[r2SCAN+rVV10] Zr6ON2 (P-31m): ρ = 6.88 g/cm^3, energy relative to the most stable decomposition products = 24 meV/atom, cohesive energy = 6.98 eV atom⁻¹, DOS at the Fermi level = 0.73 per eV per atom
[r²SCAN] Sc3ZrN3 (I-43m), He at an interstitial site (remark: in a cell of 28 atoms): binding energy of a single interstitial He atom = -2.36 eV, relaxation volume Ω_rel of an interstitial helium atom = 4.8 Å³
[r²SCAN] HfCuAl (Amm2): shear modulus = 84 GPa, elastic modulus = 209 GPa
[r²SCAN] Zr5N3 (C2/c): shear modulus = 112 GPa, elastic modulus = 280 GPa
[r²SCAN] Lu3HfN4 (Cmmm): calculated band gap = 0.00 eV
[HSE] barium metaniobate (Pbam): net magnetization = 0.00 μB per atom
[r²SCAN] Ca2LaAu3(010) surface (Cmmm) (remark: on (010), N next to Ca, H to Au and Ca): r2SCAN NH3* dissociation barrier = 0.89 eV, r2SCAN activation energy for NH3 dissociation from the gas phase = 0.11 eV, final-state energy for NH3 dissociation onto adjacent sites (r2SCAN) = -1.32 eV, r2SCAN transition-state energy for NH3 dissociation = 0.105 eV
[RPBE] MnP-type palladium monogermanide(011) surface (Pnma): adsorption energy of atomic hydrogen at the GGA-RPBE level = 0.03 eV, E_ads of OH (RPBE) = -0.14 eV, DFT-RPBE adsorption energy of atomic hydrogen minus that of OH = 0.18 eV
[r²SCAN] ordered Hf0.5Ti2.5C2(100) surface (C2/m): surface energy σ = 1.80 J m⁻²
[r²SCAN] CaCrO4·H2O (Pbca): mean atomic volume = 11.3 Å^3/atom [experimental value: volume = 11.57 Å³/atom (diffraction)]
[r²SCAN] Cu16Al15SbSe16S16(021) surface (C2): surface energy σ = 0.50 J m⁻²
[r2SCAN, without spin-orbit coupling, over all directions] scandium carbodiimide (R-3c): electron effective mass m* = 2.13 m_e